According to PBEsol+DMFT, NiPdMn in C2/m has a long-time d-shell moment in the paramagnet (maximum over sites) of 3.824 Bohr magnetons and a maximum short-time (τ = 0) d-shell moment of 3.931 Bohr magnetons.

At the SevenNet-0 (machine-learned potential) level, Ni4PdMnFe2 in P4/mmm shows a bulk modulus of 142 GPa.

According to DFT (LDA), InSbSSe2 in P3m1 has a formation energy of -0.42 eV atom⁻¹.

At the r2SCAN+D3(BJ) level, carbon tetrabromide (CBr4) in I-42m shows a calculated smallest direct gap of 2.890 eV.

At the DFT-r2SCAN level, MnBa2O3 in P-3m1 (at 4 GPa) (remark: doubtful: two programs disagree under PBEsol) shows a calculated electronic band gap of 1.12 eV.

At the mTASK level, KAgBa2Sb2 in P-6m2 shows an average DOS within approximately ±0.4 eV of the Fermi level of 0.166 states/eV per atom.

At the DFT-PBEsol level, Al4Ag2Ti in R-3m shows an average DOS within approximately ±0.2 eV of the Fermi level of 0.403 states/eV per atom.

According to SevenNet-0 (machine-learned potential), Au5Cr in C2/m (remark: doubtful: it relaxed to a cell whose proportions differ from the given one's by over 8%) has a formation energy of 0.05 eV atom⁻¹.

At the WC level, FeAlSn in I4mm (on the lattice of FeAlGe) shows an average DOS within approximately ±0.2 eV of the Fermi level of 0.464 states/eV per atom, an average vF of 2.783 10⁵ m/s, a spin polarisation near the Fermi level of -25.24 % and a maximum site-projected spin moment of 0.857 Bohr magnetons.

According to DFT-r2SCAN, FeRuAg2O8 in I-4 has a total magnetic moment per atom of 0.15 Bohr magnetons per atom.

According to B3LYP, Sn3O4 in P21/c has a calculated electronic band gap of 3.06 eV. Measurements on Sn3O4 (P21/c) find a band gap of 2.46 eV (powder, nanostructure, UV-vis diffuse reflectance).

At the DFT-HSE06 level, NiGeO2 in P4/nmm (remark: doubtful) shows a calculated smallest direct gap of 1.947 eV.

According to HSE12, Sc3Zr3VBi2 in P-62m has a volume of 22.6 Å3/atom.

According to HSE12, WSi in P2_13 has a calculated electronic band gap of 0.00 eV.

According to DFT-r2SCAN, Ba2MgSeO6 in Fm-3m has a volume of 12.6 Å3/atom.

At the DFT-PBEsol level, Ti2MnAu9 in P4/mmm shows a softest optical mode frequency at q = 0 (negative if unstable) of 28.18 cm⁻¹.